| Crystal | Symmetry | System | Functional | Remark | Result | measured |
|---|---|---|---|---|---|---|
| BaHfP2O8 | P-3m1, no. 164 | (0001) plane strained biaxially by +1.5%, remaining dimensions unchanged | DFT-r2SCAN | - | nearest-neighbor distance averaged over all atoms 1.698 Å; distance from phosphorus to the closest atom in its first coordination shell 1.505 Å; longest P–neighbour distance in the first coordination sphere 1.550 Å | - |
| TaAu2 | P6/mmm | - | SCAN | - | formation energy -0.14 eV atom⁻¹ | - |
| Li2InBS4 | I-4, no. 82 | - | WC | - | average electron effective mass 0.40 m_0 | - |
| MgCdZn2S4 | I-4, no. 82 | - | DFT-PBEsol | - | formation energy -0.92 eV atom⁻¹ | - |
| Hg4Te3Se | Pm, no. 6 | - | r²SCAN+D3(BJ) | doubtful | average electron effective mass 0.19 m_0 | - |
| GaAlAs2Sb4 | Cm, no. 8 | - | DFT-PBEsol | - | average DOS within approximately ±0.2 eV of the Fermi level 0.274 states/eV per atom | - |
| KMgAs | P4/nmm, no. 129 | - | DFT-PBEsol | - | Tr(κL)/3 at 300 K 3.912 W/mK; lattice thermal conductivity κ⊥ (normal to c) at 300 K 5.052 W/mK; c-axis component of the lattice thermal conductivity tensor at 300 K 1.631 W/mK; direction-averaged lattice contribution to the thermal conductivity at 300 K with every element isotopically pure 3.984 W/mK | - |
| MgSiAs2 | Pna21, no. 33 | - | r²SCAN+D3(BJ) | without LO-TO splitting | top zone-centre optical mode 413 cm^-1 | - |
| Ag2Ga2SeSTe2 | C2, no. 5 | biaxial ε∥ = +1%, (001) plane | DFT-PBEsol | - | volume per atom 26.0 Å³ per atom | - |
| Be2Mg2Se3Te | R3m | +1% uniaxial strain along [1-100] | DFT-PBEsol | doubtful | average ε∞ 5.918; mean long-wavelength refractive index 2.433 | - |
| scheelite-type SrMoO4 | - | - | DFT-r2SCAN | - | density 4.671 g/cm³; nearest-neighbor distance averaged over all atoms 1.912 Å; unit-cell parameter a 5.420 Å; lattice parameter c 11.98 Å; average distance from Mo to its 4 nearest neighbors 1.778 Å | density 4.662 g/cm³ (298 K), a = 5.36, c = 11.94 Å (scheelite) |
| Hg2Zn3S2Te3 | R3m, no. 160 | - | SG4 | - | lowest optical-branch frequency at the BZ center (negative for an imaginary mode) 17.95 cm^-1 | - |
| NbRh3Ga2 | P4/mmm, no. 123 | - | LAK | - | average DOS within approximately ±0.2 eV of the Fermi level 0.307 states/eV per atom | - |
| MgMnC2O6 | R-3, no. 148 | (10-10) plane strained biaxially by -1.5%, remaining dimensions unchanged | DFT-HSE06 | - | largest atomic spin magnetic moment 4.478 μ_B; strain energy 3.656 meV/atom; mean in-plane stress σ∥ (positive = tensile) -4.105 GPa | - |
| NaAgLi2ZrO4 | Cm, no. 8 | - | DFT-r2SCAN | - | volume per atom 12.2 Å³ per atom | - |
| MnZn3N | P4/mmm | - | DFT-r2SCAN | - | volume per atom 13.3 Å³ per atom | - |
| Ag2CdSnSe2Te2 | Fmm2, no. 42 | - | DFT-PBEsol | - | formation energy -0.21 eV atom⁻¹ | - |
| Cd5S4Te | R3m, no. 160 | - | DFT-PBEsol | - | volume per atom 26.4 Å³ per atom | - |
| MgAgIn | F-43m, no. 216 | - | PET-OMAD-S (machine-learned potential) | - | Hill-averaged shear modulus GH 13.42 GPa; E_Hill 37.24 GPa; elastic constant C11 70.73 GPa; elastic constant C12 47.72 GPa; elastic constant C44 14.86 GPa; Poisson's ratio (Voigt–Reuss–Hill average) 0.388 | - |
| Zn3CdO4 | Pmmm | - | DFT (LDA) | - | calculated band gap 0.29 eV | Zn3CdO4 (alloy, P63mc): band gap 2.46 eV (film, near-band-edge luminescence) |
| KIrS2 | R3m, no. 160 | uniaxially strained by -1.5% along [0001] | PET-OMAD-S+D3(BJ) (machine-learned potential) | - | lowest optical-branch frequency at the BZ center (negative for an imaginary mode) 124.8 cm^-1 | - |
| WNi2 | Cmcm, no. 63 | - | HISS | without LO-TO splitting | top zone-centre optical mode 283 cm^-1 | - |
| CuNi3In4 | Im-3m, no. 229 | - | DFT-HSE06 | without LO-TO splitting | top zone-centre optical mode 196 cm^-1 | - |
| Ra3BaO4 | Cmmm, no. 65 | using the Ra3SrO4 cell parameters | DFT-r2SCAN | - | nearest-neighbor distance averaged over all atoms 2.781 Å; mean distance between the barium site and the 6 closest atoms 2.768 Å | - |